Calculated properties

CsAlI4 in #186
functional: r2SCAN+rVV10
theoretical density: 3.71 g/cm^3
decomposition energy (negative if stable): 61 meV per atom
atomisation energy per atom: 2.84 eV atom⁻¹

SrNb2O6 in #25
functional: DFT (r2SCAN)
calculated minimum vertical gap between the valence and conduction bands: 2.56 eV
experiment: SrNb2O6 (P21/c): band gap = 4.18 eV (powder, UV-vis diffuse reflectance absorption edge)

AgBaF4 in #140
functional: hybrid DFT (HSE06)
calculated minimum vertical gap between the valence and conduction bands: 3.17 eV

Yb6Ni3Al7O24 in #220
functional: r2SCAN+U
remark: the magnetic order is undecided
magnetization M: 0.0 Bohr magnetons per atom

Tl2AuNbO4 in #38
functional: DFT (r2SCAN)
calculated minimum vertical gap between the valence and conduction bands: 2.18 eV

Ti2InB2 in P-6m2
functional: DFT (PBE)
cell volume per atom: 13 Å3/atom

BaAg2As4 in #139
functional: r2SCAN+rVV10
formation energy from the elements: -0.3 eV atom⁻¹

TbNiPtGe in #14, no spin
functional: DFT (PBE)
shear modulus G: 47 GPa
E-modulus: 126 GPa

TlAl3Te5 in #4
functional: DFT (r2SCAN)
calculated minimum vertical gap between the valence and conduction bands: 1.47 eV

Ti2ReB6 in P-6m2
functional: DFT (PBE)
shear modulus G: 233.5 GPa
E-modulus: 537 GPa

stannite CuZn2InS4 in I-42m
functional: DFT (r2SCAN)
remark: the crystal is unstable
−ΔE_rxn for O2 uptake: 3.89 eV per molecule

Ti3Ge in Pm-3m
functional: DFT (r2SCAN)
magnetization M: 0.0 Bohr magnetons per atom

Mn4Al4C in #139
functional: DFT (PBE)
magnetization M: 0.8 Bohr magnetons per atom

Ba5N2F4 in #156
functional: hybrid DFT (HSE06)
cell volume per atom: 23 Å3/atom

Y2NiSi3 in #20
functional: DFT (r2SCAN)
formation energy from the elements: -0.9 eV atom⁻¹

Gd3BrCl5 in P-3m1
functional: r2SCAN+rVV10
maximum local magnetic moment: 7.30 μ_B
magnetization: 1.17 T